Simulation summary

r2SCAN gives rock-salt lead monoselenide a bulk modulus B0 of 52 GPa. When PbSe (Fm-3m) is measured, the bulk modulus is 47.7 GPa (cubic, from single-crystal elastic constants).
r2SCAN gives Cs2ZnGe3S8 [P21/c] (remark: it relaxed far from the starting structure) an E_form of -0.86 eV per atom.
r²SCAN+D3 gives C14 Mn2Nb a lattice parameter a of 4.992 Å and a c of 7.999 Å. Experiment gives Mn2Nb (P63/mmc) a = 4.87, c = 7.96 Å (MgZn2 type (C14)).
r²SCAN0 predicts that orthorhombic palladium disulfide has an atomic volume of 20.3 Å3/atom. Measurements on PdS2 (Pbca) find a volume of 18.99 Å³/atom (diffraction).